DFT results

MgCd2Hg2S5 (magnesium cadmium mercury sulfide) [I-4m2, tetragonal], (100) facet, 8.3 Å thick film | HISS+SOC | computed energy band gap: 2.68 eV
In2GaBi3 intermetallic [P2/m, monoclinic] | r2SCAN | mean density of states in a window of roughly ±0.4 eV centred on EF: 0.468 states/eV per atom
RbSe (rubidium selenide) [P31m, trigonal], Te substituting for Se (Te_{Se}) (site 2 of 2), 1/18 substitution | r2SCAN | lattice parameter a: 9.383 Å | c-axis lattice parameter: 6.279 Å | average nearest-neighbor distance at the doped site: 2.604 Å | volume change per atom: 1.250 %
Y2Co2IrRh intermetallic [C2/m, monoclinic] | MACE-MPA-0 (machine-learned potential) (remark: not the ground state) | formation enthalpy: -0.51 eV atom⁻¹
HgBiAs (mercury bismuth arsenide) [P3m1, trigonal] | r2SCAN | lattice parameter a: 4.139 Å | c-axis lattice parameter: 5.919 Å | ρ_calc: 9.163 g/cm^3 | nearest-neighbor distance averaged over all atoms: 2.926 Å | closest atom–atom distance: 2.819 Å
Ag7Cu2 [C2/m], neutral Ag vacancy (site 4 of 4), 27-atom cell | PBEsol | mean density of states in a window of roughly ±0.4 eV centred on EF: 0.265 states/eV per atom
MnGa2O4 (manganese gallium oxide) [I-4, tetragonal], Fe substituting for Mn (Fe_{Mn}), 1/5 substitution | HISS | computed energy gap between occupied and unoccupied states: 2.918 eV | total spin magnetic moment of the cell: 24 μ_B | largest local magnetic moment (spin contribution): 4.329 μ_B
LiYS2 (lithium yttrium sulfide) [I41/amd, tetragonal] | GW (G0W0 from r2SCAN) | computed width of the largest electronic gap close to EF: 3.420 eV | computed energy gap between occupied and unoccupied states: 3.420 eV
TaFeGe [P63mc], (11-20) surface, 4.1 Å film | PBEsol | E_vac − EF: 4.56 eV
NbCoP (niobium cobalt phosphide) [P-62m, hexagonal] | PET-OMat-S (machine-learned potential) | lowest optical phonon frequency at Γ (imaginary shown as negative): 142.2 cm-1
Y2Pt9Ag intermetallic [P4/mmm, tetragonal] | HSE12s | mean density of states in a window of roughly ±0.4 eV centred on EF: 0.633 states/eV per atom
Ca2Pd2AsP [Cm, monoclinic] | r2SCAN | mean density of states in a window of roughly ±0.4 eV centred on EF: 0.426 states/eV per atom | CaPdAs–CaPdP mixing energy (P-6m2 endmembers as reference): 1.301 meV/atom
AgCu4Zn5 intermetallic [P4/mmm, tetragonal], (101) facet, 11.2 Å thick film | HSE06 | E_vac − EF: 4.30 eV
ordered Rb0.5Na2.5As [P3m1, trigonal] | HSE06 | computed energy band gap: 0.43 eV
gamma-MnO2 [C2/m], (001) surface, 6.0 Å film | HISS (remark: not the ground state) | computed energy band gap: 2.28 eV; vs measured: bulk MnO2 (P42/mnm): band gap 0.26 eV (powder)
FrKCl2 (francium potassium chloride) [R-3m, rhombohedral], (11-20) facet, 11.7 Å thick film | PBEsol+SOC | surface energy: 0.21 J/m²